Computed values

rutile NbO2 [P42/mnm]
functional: PBE
lowest optical phonon at the zone centre (negative if imaginary): 112.2 cm⁻¹

Hf5N6Zr [#10], strained +3.38% in shear between [010] and [001]
functional: PBEsol
density of states within about 0.4 eV of the Fermi level: 0.290 states/eV per atom
energy relative to the unstrained cell: 8.627 meV/atom
shear stress: 7.246 GPa

CNbV [#129]
functional: r²SCAN
calculated band gap: 0.00 eV

SnS, sheet, +1.5% biaxial strain in its plane
functional: r²SCAN
remark: doubtful: it relaxed to a cell whose proportions differ from the given one's by over 8%
ionization energy: 5.11 eV

CuS2 [#58]
functional: PBE+D3(BJ)
density: 4.434 g/cm³
mean distance to the nearest neighbour: 2.155 Å
lattice constant a: 4.669 Å
lattice constant b: 5.775 Å
lattice constant c: 3.546 Å
shortest distance from Cu to another atom: 2.417 Å
experiment: CuS2 (pyrite type, Pa-3): density = 4.24 g/cm³

CrGeTe3, nanosheet
functional: RPBE
ionization energy: 4.76 eV

BaO6SrTi2 [#8]
functional: optB86b-vdW
remark: doubtful
hole mass (harmonic mean over directions): 1.222 m_e

PbSnNCl [R3m]
functional: PBE+D3(BJ)
density of states within about 0.2 eV of the Fermi level: 0.184 states/eV per atom

GeSe4Sn3 [#8]
functional: HSE06@PBE
remark: doubtful: the step to a band edge, which was taken from another method's bands, may not hold here
calculated band gap: 0.00 eV

AgCoCu2 [#166]
functional: PET-OMat-S (machine-learned potential)
shear modulus (Hill average): 44.01 GPa
Young's modulus (Hill average): 118.8 GPa
elastic constant C11: 216.9 GPa
elastic constant C12: 110.9 GPa
elastic constant C13: 80.54 GPa
elastic constant C33: 211.0 GPa

Ti4AgCu3 [Amm2]
functional: PET-MAD-S 1.6 (machine-learned potential)
formation energy: -0.11 eV per atom

AsGaIn3PSb2 [#6]
functional: HSE06
calculated band gap: 0.46 eV

Se4SnTa [#164]
functional: PBE+D3(BJ)
bulk modulus: 41 GPa

Cl2I2Ta [#71], strained +6.75% in shear between [010] and [100]
functional: PBE0@PBE
calculated smallest direct gap: 2.631 eV

InSbSeTe2 [#8]
functional: r²SCAN+rVV10
remark: doubtful: the gap is so narrow that the bands may be crossed or inverted
calculated smallest direct gap: 0.287 eV

MnFePtNi [Pmmm], +2% biaxial strain in the (100) plane
functional: revPBE
remark: not the ground state
magnetic moment: 1.60 μB per atom

NiAs-type MoN [P63/mmc]
functional: PBE+D3(BJ)
density of states within about 0.2 eV of the Fermi level: 0.464 states/eV per atom
mean Fermi velocity: 6.987 10⁵ m/s

CoGeNi [#156]
functional: PET-OMat-S (machine-learned potential)
volume: 11.7 Å³ per atom

GaInS6Sc2 [#146]
functional: SevenNet-l3i5 (machine-learned potential)
lowest optical phonon at the zone centre (negative if imaginary): 62.86 cm⁻¹

Ba2ZrSnO6 [P4/mmm]
functional: PBEsol
elastic constant C33: 300.0 GPa
elastic constant C44: 89.08 GPa
Poisson's ratio (Hill average): 0.248
longitudinal speed of sound in a polycrystal: 6.529 km/s
transverse speed of sound in a polycrystal: 3.779 km/s
elastic Debye temperature: 514.3 K

O3Sc2 [#60]
functional: MACE-MPA-0 (machine-learned potential)
bulk modulus: 171 GPa
experiment: O3Sc2 (Ia-3): bulk modulus = 188 GPa (isothermal)

IrNa4O6Ru [#5], at 6 GPa
functional: PBEsol
longest distance from Ir to its first shell of neighbours: 2.037 Å
change in volume: -5.114 %

YLuTa2O8 [P2], at 4.5 GPa
functional: PBEsol
volume: 11.5 Å³ per atom

CdSSeZn [#160]
functional: PBE
lowest optical phonon at the zone centre (negative if imaginary): 47.64 cm⁻¹

I4Sn [#13]
functional: PBE+D3(BJ)
volume: 39.4 Å³ per atom
experiment: I4Sn (Pa-3): volume = 46.07 Å³/atom (diffraction)

GaGe2SbTe5 [#156]
functional: MS2
density of states within about 0.2 eV of the Fermi level: 0.285 states/eV per atom

awaruite (FeNi3)
functional: PBEsol
volume: 10.6 Å³ per atom
experiment: volume = 11.14 Å³/atom (diffraction)

Ge2PbSn [#115], uniaxially strained by +0.75% along [100]
functional: MACE-MPA-0 (machine-learned potential)
volume: 30.4 Å³ per atom

PtS2Se2Zr [#12], biaxially strained by -0.5% in the (100) plane
functional: PBE+D3(BJ)
longest distance from Se to its first shell of neighbours: 2.683 Å
strain normal to the (100) plane: 0.454 %

HgIn [#166]
functional: PBEsol
volume: 24.5 Å³ per atom
experiment: volume = 24.25 Å³/atom (diffraction)

F7MnRb3 [#127]
functional: PBE+U
largest spin moment on one atom: 2.970 μB

Li2MoO6Ti [#146]
functional: PBE
hole mass (harmonic mean over directions): 2.088 m_e